[LAK] 2-MnP4 (P-1): spin moment of manganese = 0.00 μ_B
[B3LYP] CdI2-type manganese(II) iodide, r2SCAN+U+rVV10 relaxed structure (remark: it relaxed far from the starting structure): calculated band-gap energy = 3.32 eV [experiment: MnI2 (P-3m1): band gap = 4.4 eV (film, 1 layer, scanning tunnelling microscopy and spectroscopy)]
[G0W0 from HSE06] rock-salt NaBr (Fm-3m), on the r2SCAN+rVV10 structure: calculated band-gap energy = 7.48 eV [experiment: band gap = 7.5 eV (NaCl structure)]
[r2SCAN0] tetragonal Ca₁₂Al₁₄O₃₃ (C12A7) (#82), with r2SCAN cell and atomic positions: calculated direct band gap = 4.03 eV [experiment: Ca12Al14O33 (I-43d): band gap = 7.0 eV (stoichiometric insulating C12A7, approximate)]